First-principles data

When ZnPdZr (P6₃/mmc) is calculated with r2SCAN meta-GGA, the rigidity modulus is 47 GPa and the E is 127 GPa.
We ran r2SCAN meta-GGA on UCu4Si2 (Pnnm) and found that its rigidity modulus is 46 GPa and its E is 124 GPa.
We ran HSEsol on K₃AsS₄ (I4̄3m) (non-spin-polarized) and found that its volume per atom is 27.4 Å³ per atom.
When a (101)-oriented surface of Ac₂S₃ (Pnma) is calculated with r2SCAN meta-GGA, the E_surf is 0.67 J/m².
We ran r2SCAN meta-GGA on WGeAs (C2/m) and found that its rigidity modulus is 114 GPa and its E is 276 GPa.
When a (101̄1)-oriented surface of VCu₃Se₃S (R3m) is calculated with r2SCAN meta-GGA, the E_surf is 0.51 J/m².
When NiGa₃N₂₀O₅₆ (P1) is calculated with r²SCAN+rVV10, the formation energy per atom is -0.43 eV/atom.
We ran r2SCAN meta-GGA on a (001)-oriented surface of Zn₂₃Mg₁₂SrO₃₆ (Cm) and found that its E_surf is 1.04 J/m².
We ran r²SCAN+rVV10 on Hᵢ in In₃AgP₂Te₂ (P4̄m2) (remark: may include the filling of a band) and found that its binding energy of a single interstitial H atom is -1.33 eV.
When BiAgBr₄ (P2/c) (ion: Br, by: vacancy, directions: 1) is calculated with a search for hops corrected in HSE06 (with a learned potential, which alone relaxed some or all structures), the Em(V_Br) along the lowest-barrier path (HSE06) is 0.363 eV.
We ran r2SCAN meta-GGA on the (013) surface of NbW2MoB4 (Amm2) and found that its E_surf is 2.90 J/m².
When Clᵢ in TiZrPb₂O₆ (P4mm) is calculated with r2SCAN meta-GGA (remark: with one O atom pushed out of its site, with the framework broken), the binding energy of a single interstitial Cl atom is -2.61 eV.
When ZrMo2O8 (C2/c) is calculated with r²SCANh, the volume per atom is 13.0 Å³ per atom. Experimentally, it has a volume of 13.00 Å³/atom (diffraction).
When NiLa₂P (Cmcm) is calculated with r2SCAN meta-GGA, the volume per atom is 26.4 Å³ per atom.
We ran r2SCAN meta-GGA on L12 NiPt3 (Pm-3m) and found that its rigidity modulus is 95 GPa and its E is 254 GPa.
We ran r2SCAN meta-GGA on a (130)-oriented surface of Zr₂HfN₄ (Cmc2₁) and found that its ionization energy is 3.79 eV.